Computed values

| Formula | Symmetry | Case | Theory | Remark | Result | observed |
|---|---|---|---|---|---|---|
| Y₂TaNbO₈ | C2 | +1.5% uniaxial deformation along [001] | PBE+rVV10L | - | computed smallest direct gap 3.899 eV | - |
| B2 SmCd | - | - | r2SCAN | - | density of states within about 0.2 eV of the Fermi level 3.665 states/eV per atom; mean Fermi velocity 0.996 10⁵ m/s; spin polarisation near the Fermi level 84.28 %; largest spin moment on one atom 5.417 μB | - |
| AgAlO2 | R-3m | - | PW91 | doubtful | hole mass (harmonic mean over directions) 1.286 m_e | - |
| Li3Ge | Fm-3m | - | PBEsol | without LO-TO splitting | highest zone-center phonon 400 cm-1 | - |
| CuAu-ordered InGaSb₂ | - | - | PBE | - | volume 33 Å³/atom | - |
| hexagonal MnNiGe | - | +3% uniaxial deformation along [1-100], cell otherwise fixed | PBE | - | density of states within about 0.2 eV of the Fermi level 0.722 states/eV per atom; spin polarisation near the Fermi level -22.76 %; largest spin moment on one atom 3.027 μB; energy relative to the unstrained cell 7.769 meV/atom; uniaxial stress, positive in tension 6.621 GPa | - |
| gallium mononitride (GaN) | - | - | LDA | without LO-TO splitting | highest zone-center phonon 698 cm-1 | highest zone-centre phonon = 692 cm⁻¹ (300 K, inelastic x-ray scattering) |
| HfTi3Si4 | Pmn21 | - | r2SCAN | doubtful: the average over energy may be far from the value at the Fermi level itself, and can even change the other way | density of states within about 0.4 eV of the Fermi level 0.318 states/eV per atom | - |
| C40 chromium disilicide | - | - | HSE06 | - | computed smallest direct gap 1.590 eV | smallest direct gap = 0.67 eV (optical absorption) |
| PbCdS₂ | P3m1 | - | LDA | - | formation energy -0.5 eV/atom | - |
| Hf₃S₄Se₂ | Cm | - | PBE+D3(BJ) | - | hole mass (harmonic mean over directions) 0.313 m_e | - |
| CdZnS₂ | Cm | - | LDA | - | electron effective mass 0.15 m_e | - |
| NiP₂F₁₂ | I-42d | - | PBE+U | - | largest spin moment on one atom 1.880 μB | - |
| Sn₂PbSi₅ | Cmm2 | +1% equibiaxial strain in (001) | GFN1-xTB (tight binding) | - | energy relative to the unstrained cell 1.501 meV/atom; mean in-plane stress, positive in tension 0.963 GPa | - |
| monoclinic disodium carbonate | - | +1% uniaxial deformation along [001] | PBEsol | - | lattice constant a 8.832 Å; lattice constant b 5.282 Å; lattice constant c 6.074 Å; density 2.548 g/cm³; mean distance to the nearest neighbour 1.677 Å; shortest distance from C to its first shell of neighbours 1.296 Å | Na2CO3 (C2/m): a = 8.905, b = 5.237, c = 6.045 Å (on the paper's own axes); unstrained Na2CO3 (natrite, C2/m): density = 2.54 g/cm³ |
| W₂MoO₉ | P4/mmm | - | PBEsol | - | formation energy -2.1 eV/atom | - |